DFT results

With PBEsol, we obtain for InCo$_{6}$ScN$_{2}$ (P4/mmm, tetragonal) a formation energy of -0.28 eV/atom. With r²SCAN+D3(BJ), we obtain for Hf$_{3}$Se$_{2}$S$_{4}$ (P-1, triclinic) a calculated smallest direct gap of 1.687 eV. With PBE, we obtain for a two-dimensional structure of CuSnO$_{2}$ (uniaxial Δa/a$_{0}$ = +0.8%, with a the shortest lattice vector) (remark: doubtful) a work function of 5.13 eV. With PET-OMat-S (machine-learned potential), we obtain for Mg$_{4}$CdO$_{5}$ (Cm, monoclinic) a lowest optical phonon at the zone centre (negative if imaginary) of 86.42 cm⁻¹. With PBE0@PBE, we obtain for Si$_{3}$Ge$_{3}$N$_{8}$ (Pm, monoclinic) (ε$_{biax}$ = -1.5% in the (001) plane) a calculated smallest direct gap of 5.726 eV. With PBEsol, we obtain for Ca5OSe4 (I4/mmm) an electron effective mass of 0.44 m_e. Calculations on GaInP$_{2}$ (P3m1, trigonal) (uniaxially strained by -1% along [1-100]) with PET-MAD-S 1.6 (machine-learned potential) yield an energy relative to the unstrained cell of 0.735 meV/atom and a uniaxial stress, positive in tension of -1.025 GPa. Calculations on Sn$_{2}$GeSi$_{2}$ (R3m, rhombohedral) (+2% biaxial strain in (0001), no Poisson relaxation) with LAK yield a density of states within about 0.2 eV of the Fermi level of 0.020 states/eV per atom. With PBEsol, we obtain for TiTa$_{5}$C$_{6}$ (Cmmm, orthorhombic) a lattice constant a of 4.422 Å, a lattice constant c of 4.423 Å, a density of 13.14 g/cm³ and a mean distance to the nearest neighbour of 2.191 Å. With PET-OMAD-S (machine-learned potential), we obtain for Pd$_{2}$Hf (I4/mmm, tetragonal) a volume of 16.5 Å³/atom. Calculations on Hf3Ti2Ga3 (P63/mcm) with PBEsol yield a magnetic moment of 0.08 μB/atom. With PBE, we obtain for MgCaSrBaSi$_{2}$O$_{8}$ (P3m1, trigonal) (+3% [0001] uniaxial strain, lateral dimensions fixed) an electron effective mass of 0.40 m_e. Calculations on WCs$_{2}$I$_{6}$ (Fm-3m, cubic) with PBEsol yield a lowest optical phonon at the zone centre (negative if imaginary) of 28.43 cm⁻¹. With PET-OMat-S (machine-learned potential), we obtain for Co$_{2}$PBi (P-6m2, hexagonal) an elastic constant C44 of 3.44 GPa and a Poisson's ratio (Hill average) of 0.441. With MACE-MPA-0+D3(BJ) (machine-learned potential), we obtain for PbF4 (I4/mmm) (at 2 GPa) a volume of 14.4 Å³/atom. When PbF4 (I4/mmm) at ambient pressure is measured, the volume is 14.48 Å³/atom (diffraction). With PBE, we obtain for AlYN$_{2}$ (P3m1, trigonal) a hole mass (harmonic mean over directions) of 1.611 m_e. Calculations on MnCoFe$_{2}$ (P4/mmm, tetragonal) with PBEsol yield a density of 9.414 g/cm³, a mean distance to the nearest neighbour of 2.411 Å, a lattice constant a of 3.421 Å, a lattice constant c of 3.399 Å and a mean distance from the Mn site to its 12 nearest neighbours of 2.414 Å. Calculations on FeBi$_{2}$ScO$_{6}$ (R3, rhombohedral) (+1% biaxial strain in (0001), no Poisson relaxation) with PET-OMat-S (machine-learned potential) yield an energy relative to the unstrained cell of 2.562 meV/atom and a mean in-plane stress, positive in tension of 2.906 GPa. Calculations on Pb$_{2}$CaPSb (P3m1, trigonal) with PBE yield a volume of 31.9 Å³/atom. Calculations on Rb2NiTe2 (Immm) (+2% uniaxial strain along [010], other dimensions held) with PBE0 yield a calculated band gap of 2.08 eV. Calculations on vanadium dioxide (VO$_{2}$) (I4$_{1}$/amd, tetragonal) with PBE yield a density of 4.163 g/cm³, a mean distance to the nearest neighbour of 1.925 Å, a lattice constant a of 3.770 Å, a lattice constant c of 9.311 Å and a mean distance from the V site to its 6 nearest neighbours of 1.929 Å. As measured, VO2 (P21/c) has a density of 4.65 g/cm³. With LDA, we obtain for Co$_{8}$GeSi$_{7}$ (Cm, monoclinic) a magnetic moment of 0.01 μB/atom. Calculations on GaSc2N3 (I4/mmm) with PBE yield a calculated smallest direct gap of 0.516 eV. Calculations on Cd$_{3}$HgS$_{3}$Te (Cm, monoclinic) with SevenNet-l3i5 (machine-learned potential) yield a volume of 28.8 Å³/atom. Calculations on zinc telluride (ZnTe) (Cmcm, orthorhombic) (at the lattice parameters of MnTe) with WC (remark: doubtful) yield a density of states within about 0.4 eV of the Fermi level of 0.241 states/eV per atom. With PBE+D3(BJ), we obtain for SnSeTe (P3m1, trigonal) a density of states within about 0.2 eV of the Fermi level of 0.460 states/eV per atom and a mean Fermi velocity of 5.962 10⁵ m/s. Calculations on cubic ZrO2 (Fm-3m) with PBE+SOC yield a volume of 11.2 Å³/atom. As measured, it has a volume of 10.99 Å³/atom (diffraction). Calculations on scandium aluminate (ScAlO$_{3}$) (C2/m, monoclinic) with LDA yield a volume of 10.1 Å³/atom. When ScAlO3 (Pnma) is measured, the volume is 9.30 Å³/atom (diffraction). Calculations on wurtzite GaAs (P63mc) (+1.5% uniaxial strain along [0001], other dimensions held) with GFN1-xTB (tight binding) yield an energy relative to the unstrained cell of 1.955 meV/atom and a uniaxial stress, positive in tension of 1.710 GPa. With RPBE+D3, we obtain for BeK$_{4}$PAs (R3m, rhombohedral) (+2.25% shear deformation between [1-100] and [0001]) an electron effective mass of 0.30 m_e. Calculations on MoW$_{3}$Si$_{8}$ (C2/m, monoclinic) with PET-OMat-S (machine-learned potential) (remark: without LO-TO splitting) yield a highest zone-center phonon of 430 cm-1. With MACE-MPA-0 (machine-learned potential), we obtain for AlRuBi$_{2}$O$_{6}$ (R-3, rhombohedral) a bulk modulus of 113 GPa.